Computed values

Within optB88-vdW+U, K$_2$NaTaO$_8$ (space group No. 121) is found to have a volume per atom of 14.0 A^3/atom.

Measurements on Sr2TiO4 (I4/mmm) find a volume of 13.58 Å³/atom (diffraction). strontium orthotitanate (Sr$_2$TiO$_4$) (space group No. 55) was studied in DFT-PBEsol, where its volume per atom equals 13.5 A^3/atom.

Within DFT (LDA), In$_2$GaAlSb$_4$ (space group No. 115) is found to have a volume per atom of 30.6 A^3/atom.

TiPt$_2$S$_2$Se$_4$ (space group No. 156) was studied in r2SCAN+D3(BJ)-ATM, where its volume per atom equals 21.1 A^3/atom.

Ga$_3$PAsSb (space group No. 8) was studied in SOGGA, where its volume per atom equals 23.4 A^3/atom.

Within DFT-PBEsol, Au$_2$Ag$_5$ (space group No. 12) is found to have a volume per atom of 16.7 A^3/atom.

Mg$_2$CdHgS$_3$Se (space group No. 6) was studied in DFT (r2SCAN), where its volume per atom equals 25.0 A^3/atom.

PtNi5 (space group P-6m2) was studied in DFT-PBEsol, where its volume per atom equals 11.5 A^3/atom.

Within mBEEF, Cd$_5$Se$_3$Te$_2$ (space group No. 160) is found to have a volume per atom of 31.7 A^3/atom.

Within rVV10, SiSSe (space group No. 46) (remark: doubtful: it relaxed to a cell whose proportions differ from the given one's by over 8%) is found to have a volume per atom of 26.5 A^3/atom.

Si$_7$Sn (space group No. 121) was studied in DFT-PBEsol, where its volume per atom equals 21.5 A^3/atom.

Within DFT-PBEsol, ZnCu2GeTeSe3 (space group Cm) is found to have a volume per atom of 22.6 A^3/atom.

RhCo$_3$Zn$_4$ (space group No. 123) was studied in hybrid DFT (HSE06) (remark: doubtful: the cell isn't fully relaxed), where its volume per atom equals 13.5 A^3/atom.

Within HISS, Al3N2P (space group P3m1) is found to have a volume per atom of 13.1 A^3/atom.

CsRbSF$_6$ (space group No. 156) was studied in hybrid DFT (HSE06), where its volume per atom equals 18.1 A^3/atom.

Measurements on unstrained Ti6O (P-31m) find a volume of 15.43 Å³/atom (diffraction). Within r2SCAN-L, Ti$_6$O (space group No. 162) ([0001] axis strained uniaxially by +3.6%) is found to have a volume per atom of 15.6 A^3/atom.

Within DFT-PBEsol, Rb$_3$ClBr$_2$ (space group No. 71) is found to have a volume per atom of 38.4 A^3/atom.

Experiment gives unstrained TiSe (P63/mmc) a volume of 17.06 Å³/atom (diffraction). NiAs-type titanium monoselenide (under biaxial strain of -1% in the (11$\bar{2}$0) plane) was studied in DFT-PBEsol, where its volume per atom equals 16.3 A^3/atom.

As measured, Mg2GeO4 (Fd-3m) has a volume of 10.01 Å³/atom (diffraction). magnesium orthogermanate (Mg$_2$GeO$_4$) (space group No. 74) was studied in DFT-PBEsol, where its volume per atom equals 10.4 A^3/atom.

Within DFT (r2SCAN), LiSrP (space group P-6m2) is found to have a volume per atom of 22.5 A^3/atom.

Within PET-OMat-S (machine-learned potential), La2RuAg (space group P21/m) is found to have a volume per atom of 26.8 A^3/atom.

Within BEEF-vdW, Ga2NP (space group Cm) is found to have a volume per atom of 16.3 A^3/atom.

Within PET-OMAD-S+D3(BJ) (machine-learned potential), Zn2STe (space group P-4m2) (-0.8% uniaxial strain along [001]) is found to have a volume per atom of 22.5 A^3/atom.

Within DFT (r2SCAN), Al$_3$InSe$_4$ (space group No. 221) ([110] axis strained uniaxially by +1.6%) is found to have a volume per atom of 21.7 A^3/atom.